r2SCAN+rVV10 gives L12 LaTl3 in Pm-3m (remark: doubtful: it includes the strain energy of another functional's geometry) a formation energy of -0.45 eV per atom. When it is measured, the formation enthalpy is -43.27 kcal/mol (AuCu3 type, 298 K, DTA). r²SCAN predicts that cubic gold nickel silicide AuNi2Si in Fm-3m has a formation energy of -0.08 eV per atom. SevenNet-0 (machine-learned potential) predicts that CsCl-type InPd (remark: without LO-TO splitting) has a highest phonon wavenumber at q = 0 (without LO–TO splitting) of 111 cm^-1. GGA-PBEsol gives rock-salt LaSb in Fm-3m (-1% biaxial strain in the (001) plane) (remark: doubtful) an electronic density of states near the Fermi level (within about 0.2 eV) of 0.161 states/eV per atom. r²SCAN predicts that cubic tungsten iridium germanide WIrGe2 in Fm-3m has an electrical resistivity at 300 K of 31.0 μΩ cm. GGA-PBEsol predicts that antifluorite Mg2Sn in Fm-3m (at 1.5 GPa) (remark: without LO-TO splitting) has a highest phonon wavenumber at q = 0 (without LO–TO splitting) of 227 cm^-1. Experimentally, Mg2Sn (antifluorite, Fm-3m) at ambient pressure has a highest zone-centre phonon of 221 cm⁻¹ (ceramic, 300 K, Raman spectroscopy). r²SCAN predicts that hcp Y in P63/mmc (at 1.5 GPa) has a mean atomic volume of 32.3 A^3/atom. When Y (P63/mmc) at ambient pressure is measured, the volume is 33.18 Å³/atom (diffraction). PBE+D3(BJ) gives rhombohedral lanthanum aluminate in R-3c (+1% biaxial strain in the (0001) plane) a calculated minimum direct band gap of 3.987 eV. Experiment gives unstrained LaAlO3 (perovskite, R-3c) a band gap of 5.6 eV. GGA-PBEsol predicts that hcp rhenium in P63/mmc (at 10 GPa) has an electrical resistivity at 300 K of 10.8 μΩ cm. In experiments on Re (hexagonal, P63/mmc) at ambient pressure, the resistivity is 19.1 μΩ cm (293 K). rSCAN predicts that trigonal scandium indium aluminum nitride ScInAlN3 in P3m1 has a calculated bandgap energy of 2.09 eV. r²SCAN gives phi-In2Ag (at 4 GPa) an electrical resistivity at 300 K of 10.2 μΩ cm. GGA-PBEsol gives antifluorite potassium telluride (+2% uniaxial strain along [001]) (remark: doubtful) a hole eff. mass (directional harmonic avg.) of 5.326 mₑ. GGA-PBEsol gives tetragonal lutetium nickel germanide LuNi2Ge2 in I4/mmm (remark: without LO-TO splitting) a highest phonon wavenumber at q = 0 (without LO–TO splitting) of 274 cm^-1. GGA-PBE gives rock-salt TiC in Fm-3m an electronic density of states near the Fermi level (within about 0.2 eV) of 0.147 states/eV per atom. rev-vdW-DF2 predicts that antifluorite rubidium sulfide (+1.2% biaxial strain in the (110) plane) has a calculated bandgap energy of 1.81 eV. r²SCAN gives bcc tantalum an electronic density of states near the Fermi level (within about 0.2 eV) of 1.249 states/eV per atom, a Fermi-surface average of v_F of 6.210 10⁵ m/s, a Hill shear modulus of 67.47 GPa, an isotropic Young's modulus in the Voigt–Reuss–Hill (VRH) scheme of 182.2 GPa, an elastic stiffness coefficient c11 of 274.1 GPa and an elastic stiffness coefficient c12 of 166.9 GPa. When it is measured, the shear modulus is 69 GPa (0 K), the Young's modulus is 186 GPa (wire), the C11 is 261 GPa (bcc) and the C12 is 156 GPa (bcc). PBEsol+SOC gives fcc silver (+1.5% biaxial strain in the (001) plane, other dimensions held) a Fermi-surface average of v_F of 13.98 10⁵ m/s, an E_strained − E_unstrained of 4.916 meV atom⁻¹ and a mean in-plane stress (negative in compression) of 3.209 GPa. GGA-PBEsol predicts that α-tin (+1% uniaxial strain along [111]) has a cell length a of 6.551 Å, a mass density of 5.610 g/cm³, an average nearest-neighbor distance ⟨d_NN⟩ of 2.835 Å, a minimum distance from Sn to its nearest neighbors of 2.835 Å, a maximum distance from Sn to its first-shell neighbors of 2.842 Å and a mean transverse strain ε_trans of -0.266 %. As measured, unstrained Sn (diamond, Fd-3m) has a density of 5.765 g/cm³ (293 K). As measured, unstrained Sn (α, diamond, Fd-3m) has a = 6.489 Å (below 13 C). LDA predicts that HfSiC2 in P3m1 has a mean atomic volume of 12.7 A^3/atom. GW (G0W0@PBE) predicts that wurtzite cadmium sulfide has a calculated bandgap energy of 2.04 eV. In experiments on it, the band gap is 2.42 eV. HSE06@PBE predicts that low quartz (silica) (+1.2% uniaxial strain along [0001]) has a calculated minimum direct band gap of 7.937 eV. Experimentally, unstrained SiO2 (P42/mnm) has an optical gap of 8.75 eV (single crystal, 290 K, optical absorption threshold). mBJ predicts that trigonal magnesium cadmium selenide MgCdSe2 in P3m1 (on the lattice of MgZnSe2) has a calculated minimum direct band gap of 2.922 eV. PET-OMAD-S (machine-learned potential) gives tetragonal gallium yttrium nitride GaYN2 in P-4m2 a mean atomic volume of 14.4 A^3/atom. PW91 gives TiMoC in I-4m2 a mean atomic volume of 13.0 A^3/atom. r2SCAN+SOC gives hexagonal CaGa2 intermetallic in P63/mmc a mean atomic volume of 21.0 A^3/atom. GGA-PBEsol predicts that cubic magnesium oxide in Fm-3m (-1% biaxial strain in the (001) plane) has a speed of sound (longitudinal, polycrystalline) of 9.685 km/s, a S-wave velocity of the polycrystalline material of 5.991 km/s and a Debye temperature from elastic wave velocities of 937.4 K. When unstrained MgO (periclase, Fm-3m) is measured, the longitudinal speed of sound is 9.68 km/s (298 K, isotropic average from elastic moduli) and the Debye temperature is 940 K (approximate value). When unstrained MgO (rock salt, Fm-3m) is measured, the transverse speed of sound is 6.051 km/s (298 K, Hill average of single-crystal elastic constants, ultrasonic pulse). GGA-PBEsol gives marcasite-type osmium diphosphide an electron effective mass of 0.74 mₑ. PET-OMAD-S (machine-learned potential) predicts that hexagonal Rh3Ni intermetallic in P-6m2 (remark: without LO-TO splitting) has a highest phonon wavenumber at q = 0 (without LO–TO splitting) of 269 cm^-1. PET-OMat-S (machine-learned potential) predicts that tetragonal calcium zinc phosphide Ca2ZnP2 in I4/mmm has a Hill shear modulus of 15.80 GPa, an isotropic Young's modulus in the Voigt–Reuss–Hill (VRH) scheme of 42.05 GPa, an elastic stiffness coefficient c11 of 78.23 GPa, an elastic stiffness coefficient c12 of 32.43 GPa, an elastic stiffness coefficient c13 of 11.04 GPa and an elastic stiffness coefficient c33 of 107.1 GPa. PET-OMAD-S (machine-learned potential) gives tetragonal silver indium gallium telluride Ag2InGaTe4 in I-4 a S-wave velocity of the polycrystalline material of 1.661 km/s and a Debye temperature from elastic wave velocities of 175.5 K. r²SCAN gives tetragonal indium in I4/mmm an electrical resistivity at 300 K of 10.3 μΩ cm. Experimentally, In (I4/mmm) has a resistivity of 8.37 μΩ cm (A6). GGA-PBE predicts that cubic copper in Fm-3m has an electronic density of states near the Fermi level (within about 0.4 eV) of 0.337 states/eV per atom.